First-principles data

Within r2SCAN+rVV10, MgCs2Ge3Se8 in P212121, No. 19 is found to have a volume per atom of 30.8 A^3/atom. As measured, it has a volume of 30.95 Å³/atom (293 K, diffraction).
Within vdW-DF2, alpha-Ca is found to have a volume per atom of 41.2 A^3/atom. Experimentally, it has a volume of 43.93 Å³/atom (298 K, diffraction).
Within HSEsol, C40 TaSi2 in P6422, No. 181 is found to have a magnetic moment per atom of 0.00 μ_B/atom.
Within vdW-DF3-opt2, ZnBr2 in I41/acd, No. 142 is found to have a unit cell dimension a of 11.173 Å and a unit-cell parameter c of 21.937 Å. When it is measured, a = 11.434, c = 21.8 Å.
Within revPBE, B1 CsF is found to have a compression modulus of 16 GPa. Experiment gives it a bulk modulus of 25 GPa (295 K, average of room-temperature measurements in Landolt-Börnstein).
Heusler Mn2VGa in Fm-3m was studied in HSE06+D3, where its spin moment of manganese equals 3.87 μ_B and its spin moment of vanadium equals 2.36 μ_B. In experiments on it, the ordered moment is 1.28 μB (for Mn, with roughly 8% anti-site disorder, at 6 K, by neutron diffraction) and the ordered moment is 0.7 μB (for V, with roughly 8% anti-site disorder, at 6 K, by neutron diffraction).
Ta in Im-3m was studied in rVV10, where its polycrystalline shear modulus G equals 66.3 GPa, its polycrystalline elastic modulus E equals 179 GPa, its effective isotropic Poisson ratio equals 0.348, its single-crystal elastic constant C11 equals 260 GPa, its single-crystal elastic constant C12 equals 165 GPa and its single-crystal elastic constant C13 equals 165 GPa. As measured, it has a shear modulus of 69.2 GPa (bcc, polycrystal, 298 K), a Young's modulus of 186 GPa (body-centered cubic, 298 K), a Poisson's ratio of 0.35 (bcc, soft annealed), a C11 of 260.2 GPa (bcc, 298 K) and a C12 of 161 GPa (bcc, single crystal, 298 K).
CaC2 in I4/mmm was studied in PBE, where its volume per atom equals 16.1 A^3/atom. Experiment gives CaC2 (P-1) a volume of 16.32 Å³/atom (diffraction).
tetragonal Na3SbS4 in P-421c, No. 114 was studied in r2SCAN, where its crystal cohesive energy equals 3.14 eV/atom.
Within vdW-DF3-opt2, MgNaF3 in Pnma, No. 62 is found to have a polycrystalline shear modulus G of 43.8 GPa, a polycrystalline elastic modulus E of 110 GPa, an effective isotropic Poisson ratio of 0.250, a single-crystal elastic constant C11 of 141 GPa, a single-crystal elastic constant C12 of 42.0 GPa and a single-crystal elastic constant C13 of 51.2 GPa. Measurements on MgNaF3 (Pnma) find a shear modulus of 46.7 GPa (perovskite, 298 K, Voigt-Reuss-Hill average).
Within rVV10, Mn4Be3Si3O12S in P-43n, No. 218 (remark: in its own antiferromagnetic order) is found to have a magnetic moment per atom of 0.00 μ_B/atom.
Within QSGW with the vertex, PbLi2GeS4 in I-42m, No. 121 (on the r2SCAN structure) is found to have a calculated lowest direct bandgap of 3.90 eV.